formula  symmetry  case  method  result  experiment
orthorhombic CsPbBr3  Pnma  -0.8% uniaxial strain along [010]  r2SCAN  volume 38.4 Å³/atom  unstrained CsPbBr3 (Pnma): volume 39.66 Å³/atom (293 K, diffraction)
GaIn3N2Sb2  Pm  -  rev-vdW-DF2  reflectance at 589 nm 59.84 %; refractive index at 589 nm 2.136; extinction coefficient at 589 nm 3.382; refractive index at 193 nm 1.071; extinction coefficient at 193 nm 1.856  -
HfSnPtTe6  P3m1  under an applied pressure of 1.5 GPa  r2SCAN+D3(BJ)  change in volume -3.964 %  -
Sc6AsN5  P31m  -  SevenNet-l3i5 (machine-learned potential)  bulk modulus 110 GPa  -
In4PAsSb2  I-42m  -  PET-OMat-S (machine-learned potential)  bulk modulus 44 GPa  -
ZrPdAuIn  F-43m  -  r2SCAN  density of states within about 0.2 eV of the Fermi level 0.418 states/eV per atom; mean Fermi velocity 6.165 10⁵ m/s; shear modulus (Hill average) 28.11 GPa; Young's modulus (Hill average) 79.24 GPa; elastic constant C11 155.3 GPa; elastic constant C12 140.7 GPa  -
CdSnAsP  Ama2  ordered C2 structure with 58% unlike-atom pairs  PET-OMat-S (machine-learned potential)  volume 27.8 Å³/atom  -
cinnabar (mercury(II) sulfide)  -  [1-100]–[11-20] shear strain: +1.5%  SCAN0  calculated band gap 3.37 eV  unstrained HgS (cinnabar (alpha), P3121): band gap 2.1 eV (direct)